Computed values

When GeSi2C3 in P3m1, no. 156 is calculated with LDA, the theoretical widest DOS gap near the Fermi level EF is 0.984 eV and the theoretical E_LUMO − E_HOMO is 0.984 eV.
We ran LDA on a neutral Ge-site vacancy (V_Ge) (site 1 of 2) in SnGe2N4 in P21/m, no. 11 (28-atom simulation cell) and found that its M_tot per cell is 4 μ_B and its largest on-site spin moment is 0.581 μ_B.
As measured, WS2 (R3m) has an ionisation energy of 5.74 eV (film, 1 layer). We ran rev-vdW-DF2 on a 2D form of tungsten(IV) sulfide (WS2) in P63/mmc, no. 194 (thickness of 2 layers) and found that its ionization potential (IP) is 5.45 eV.
When a 2D form of MoSeTe in P63mc, no. 186 (thickness of 2 layers) is calculated with rev-vdW-DF2, the average nearest-neighbor distance is 2.610 angstrom, the thickness excluding van der Waals radii is 10.26 angstrom and the avg. interlayer spacing is 6.770 angstrom.